Calculated properties

With DFT-HSE06, we obtain for Sr3CuAg2As3 (space group R32) ((10-10) biaxial strain, ε = -2%) an electronic density of states near the Fermi level (within about 0.2 eV) of 0.052 states/eV per atom, an E_strain of 7.121 meV atom⁻¹ and an average in-plane stress (tensile positive) of -2.424 GPa. With SevenNet-0 (machine-learned potential), we obtain for TaNi4Al5 (space group P4/mmm) a modulus of rigidity (Hill average) of 32.98 GPa, an E_VRH of 93.24 GPa, a stiffness matrix element C11 of 198.9 GPa, a stiffness matrix element C12 of 175.9 GPa, a stiffness matrix element C13 of 167.3 GPa and a stiffness matrix element C33 of 199.8 GPa. With DFT-PBEsol, we obtain for Mo2Co5Pt (space group Amm2) a B0 of 289 GPa. Calculations on YRu2GeSi (space group I4mm) (+1% biaxial strain in the (001) plane) with PET-OMat-S (machine-learned potential) yield a wavenumber of the lowest-lying optical phonon at the Brillouin zone centre (negative if imaginary) of 121.4 cm⁻¹. Calculations on GaGe (space group Cm) with DFT-r2SCAN yield an average Ga-site bond length (first coordination sphere) of 2.659 angstrom. With DFT-r2SCAN, we obtain for Rb2CdF2I2 (space group I4/mmm) (-1.5% biaxial strain in the (001) plane, other dimensions held) (remark: without LO-TO splitting) a maximum zone-center phonon frequency (no LO-TO splitting) of 229 cm⁻¹. Calculations on ScRh3B2 (space group P6/mmm) (+4.5% shear strain between [0001] and [1-100]) with DFT-PBEsol yield a calculated VBM–CBM gap of 0.00 eV. Calculations on ZrNbGe2Sb2 (space group P4mm) (under biaxial strain of -3% in the (001) plane, other dimensions fixed) with DFT-HSE06 (remark: without LO-TO splitting) yield a maximum zone-center phonon frequency (no LO-TO splitting) of 268 cm⁻¹. Calculations on Zr2Cu3Si (space group R-3m) with PET-OMat-S (machine-learned potential) yield a stiffness matrix element C44 of 59.60 GPa, a VRH Poisson's ratio of 0.283, a polycrystalline longitudinal elastic wave velocity vl of 5.364 km/s, a polycrystalline transverse sound velocity of 2.949 km/s and an elastic-constant Debye temperature TD of 395.5 K. With AFQMC, we obtain for H6S2IBr (space group R3m) a cohesion energy of 2.486 eV/atom. Calculations on CuAl2-type Ta2Ni (space group I4/mcm) (+1.5% biaxial strain in the (001) plane) with EAM (force field) yield an E_strain of 5.809 meV atom⁻¹ and an average in-plane stress (tensile positive) of 4.078 GPa. Calculations on Cs4AuCl3 (space group Pm-3m) with r2SCAN+SOC yield a cell volume per atom of 44.0 Å^3/atom. Calculations on Eu2O2Se (space group P-3m1) with SCAN+rVV10 yield an electronic density of states near the Fermi level (within about 0.2 eV) of 0.889 states/eV per atom, a degree of spin polarisation around EF of 96.39 % and a largest single-site spin moment (m_max) of 6.125 Bohr magnetons. Calculations on YAgAu2 (space group I4/mmm) with DFT-HSE06 yield an E_form of -0.61 eV/atom. Calculations on KLiSe (space group P4/nmm) (under an applied pressure of 4.5 GPa) with PET-OMat-S+D3(BJ) (machine-learned potential) yield a cell volume per atom of 20.6 Å^3/atom. Measurements on KLiSe (P4/nmm) at ambient pressure find a volume of 24.62 Å³/atom (diffraction). With DSH, we obtain for ScGaAl2N4 (space group Pmm2) a calculated VBM–CBM gap of 4.38 eV.